Crystal; Symmetry; Case; Method; Result; observed
TaW3S8; Pmm2; -; r2SCAN+D3(BJ); cell volume per atom 18.3 Å³/atom; -
HfZrTi2O8; C222, no. 21; +3% uniaxial strain parallel to [010]; hybrid DFT (HSE06); calculated Eg (direct) 3.858 eV; -
SiGe; P3m1, no. 156; shear strain of +0.75% between the [1-100] and [0001] directions; DFT-PBEsol; "strain energy Es 0.175 meV/atom; τ 0.354 GPa"; -
In3GaP4; R3m; -; DFT (LDA); calculated band-gap energy 0.49 eV; In0.75Ga0.25P (P63mc): band gap 1.6 eV (nanostructure, 10 K, photoluminescence assigned to band-to-band emission)
cubic K2TeCl6; -; -; DFT (r2SCAN); frequency of the lowest Γ-point optical mode (negative values denote imaginary frequencies) -46.33 cm-1; -
Fe3Pd; P-6m2; -; DFT (r2SCAN); "electronic density of states near the Fermi level (within about 0.2 eV) 0.902 states/eV per atom; mean magnitude of the group velocity on the Fermi surface 2.795 10⁵ m/s; spin polarization ratio near the Fermi energy -71.25 %; maximum local spin moment 2.863 μ_B"; -
ZrTiO4; P2_1/m, no. 11; at a pressure of 10 GPa; PET-OMat-S (machine-learned potential); cell volume per atom 10.5 Å³/atom; -
Pd2TeSe3; P2_1, no. 4; ε = +1% along [001], all other strain components zero; DFT-PBEsol; "electronic density of states near the Fermi level (within about 0.4 eV) 0.564 states/eV per atom; strain energy Es 0.633 meV/atom; uniaxial stress (tension positive) 0.999 GPa"; -